Formula & Symmetry & System & Method & Remark & Result & experiment \\
\hline
tetragonal zirconium diantimonide (ZrSb₂) & I4/mcm & - & PBEsol & - & shear modulus G 56 GPa; modulus of elasticity 142 GPa & - \\
monoclinic GaGeN₃Zn & Cc & - & r2SCAN+rVV10 & - & shear modulus G 105 GPa; modulus of elasticity 267 GPa & - \\
tetragonal AsGeTi & P4/nmm & (111) surface & r²SCAN & - & E_vac − EF 4.6 eV & - \\
tetragonal AgLiLu₂Te₄ & P-4 & - & HSE06 & - & calculated Eg^dir 1.34 eV & - \\
orthorhombic F₇KMgZr & Cmcm & - & HSE06 & - & calculated energy band gap 8.4 eV & - \\
monoclinic thorium titanate (ThTi₂O₆) & C2/c & spin-unpolarized & HSE06 & - & calculated Eg^dir 5.12 eV; mass per unit volume 6.48 g/cm3 & ThTi2O6 (α, C2/c): density 6.462 g/cm³ (single crystal, from lattice constants, X-ray) \\
trigonal RhSe₆Ti₃ & P-31m & (0001) surface & r²SCAN & on (0001), next to Rh & ΔE‡_diss(H₂*, r²SCAN) 0.25 eV; H₂ dissociation TS energy (r2SCAN) -0.15 eV; adsorption energy ΔE_ads of H₂ dissociated into neighboring fragments, calculated with r2SCAN -0.29 eV & - \\
Ti2Ge3Si & C2221 & - & r²SCAN & - & shear modulus G 99 GPa; modulus of elasticity 237 GPa & - \\
CaPa2CO4 & R-3m & (10-11) surface & r²SCAN & - & ionisation energy 4.1 eV & - \\
cubic AlNi₂Zn & Fm-3m & - & r²SCAN & - & calculated energy band gap 0.0 eV & - \\
T′-praseodymium cuprate & I4/mmm & - & r2SCAN+U+rVV10 & - & bulk modulus 150 GPa & bulk modulus 165 GPa (powder, 30 K, X-ray diffraction under pressure) \\
La2IrI2 & R-3m & - & r²SCAN & - & net magnetic moment μ 0.0 μB per atom & - \\
orthorhombic Co₃Ge₅Pr₂ & Ibam & - & r²SCAN & 4f moments left out; the magnetic order is undecided & maximum local magnetic moment 1.13 μ_B; saturation magnetization 0.06 T; absolute spin polarisation at the Fermi level 11 %; energy change from FM to the most stable non-FM ordering 0.0 meV per magnetic atom & saturation moment per atom 0.366 μB (single crystal, along c, 1.8 K, magnetization up to 7 T) \\
Pt5Si4 & I4/m & (231) surface & r²SCAN & - & E_vac − EF 5.0 eV & - \\
monoclinic Ca₁₅CuO₁₆ & C2/m & - & r2SCAN0 & the magnetic order is undecided & maximum local magnetic moment 0.78 μ_B; saturation magnetization 0.00 T; energy change from FM to the most stable non-FM ordering 0.0 meV per magnetic atom & - \\
monoclinic S₄SeTa₁₁ & C2/m & spin-unpolarized & r2SCAN+rVV10 & - & mass per unit volume 13.23 g/cm3; crystal binding energy relative to isolated atoms 7.24 eV/atom; density of states at the Fermi energy 0.424 per eV per atom & - \\
tetragonal Be₂CaN₂ & I4/mcm & - & r²SCAN & - & net magnetic moment μ 0.0 μB per atom & - \\
trigonal CN₁₃Si₈SrY₃ & P3 & - & r2SCAN0 & - & atomic volume 12 A^3/atom & - \\
rhombohedral Au₂N₅Ti₆ & R-3m & (0001) surface & r²SCAN & - & γ_surf 0.9 J/m² & - \\
trigonal Au₂Pd & P-3m1 & (01-14) surface & r²SCAN & - & E_vac − EF 5.1 eV & - \\
rhombohedral Ba₈Bi₃Pt₃ & R3 & - & r2SCAN+rVV10 & - & shear modulus G 11 GPa; modulus of elasticity 30 GPa & - \\
tetragonal InIrTi₂ & I4/mmm & - & r²SCAN & the magnetic order is undecided & net magnetic moment μ 0.0 μB per atom & - \\
GdCd5AlSn5Sb3As9 & P1 & (122) surface & r²SCAN & - & γ_surf 0.5 J/m² & - \\
chalcopyrite cadmium silicon diarsenide & - & - & an optimally tuned hybrid (PBE-based, with a spin-orbit correction) & - & calculated smallest vertical gap minus fundamental gap at the optimally tuned hybrid level 0.00 eV & - \\